Simulation summary

compound & symmetry & system & expt. & functional & remark & result \\
\hline
Nb2CO & P-6m2 & - & - & BLYP & doubtful: it includes the strain energy of another functional's geometry & heat of formation -1.20 eV atom⁻¹ \\
Cs2Pt3S2Se2 & Fmm2 & +2% biaxial strain in the (001) plane & - & GGA-PBEsol & - & longest center-to-vertex distance in the Pt coordination polyhedron 2.470 Å; (001) out-of-plane strain -2.237 % \\
NbW2MoC4 & Cmm2 & - & - & DFT-LDA & - & heat of formation -0.27 eV atom⁻¹ \\
L12 MnPt3 & Pm-3m & - & - & GGA-PBEsol & - & bulk modulus B_0 253 GPa \\
low-temperature LaIr2Si2 & - & - & volume 17.18 Å³/atom (diffraction) & SCAN & - & average volume per atom 17.2 Å^3/atom \\
KBiHf2O6 & Amm2 & +2.4% biaxial strain in the (001) plane & - & GGA-PBE & - & m_h* (harmonic average over directions) 1.868 mₑ; mean biaxial stress (tension positive) 6.491 GPa \\
SbAsF6 & Pm & +1.8% shear strain between [100] and [010] & - & PET-MAD-S 1.6+D3(BJ) (machine-learned potential) & doubtful: it relaxed to a cell whose proportions differ from the given one's by over 8% & E(ε) − E(0) 0.133 meV per atom; shear stress τ 0.147 GPa \\
BaPd2CTe & P4mm & (001) biaxial strain, ε = -3% & - & GGA-PBEsol & - & average volume per atom 20.1 Å^3/atom \\